First-principles data

| Formula | Space group | System | Method | Remark | Result | measured |
|---|---|---|---|---|---|---|
| orthorhombic Ge2O8SiSn | Pmmm | uniaxial strain ∥ [010]: +2%, transverse dimensions constant | DFT-PBE | - | mean distance to the closest neighbouring atom 1.892 Å; min. Si–1NN distance 1.820 Å; maximum first-shell Si–neighbour separation r_max 1.885 Å | - |
| cassiterite (O2Sn) | - | ε_biax = -1% in the (001) plane | DFT-PBE | without LO-TO splitting | highest phonon wavenumber at q = 0 (without LO–TO splitting) 723 1/cm | unstrained O2Sn (rutile, P42/mnm): highest zone-centre phonon 779.2 cm⁻¹ (powder, Raman) |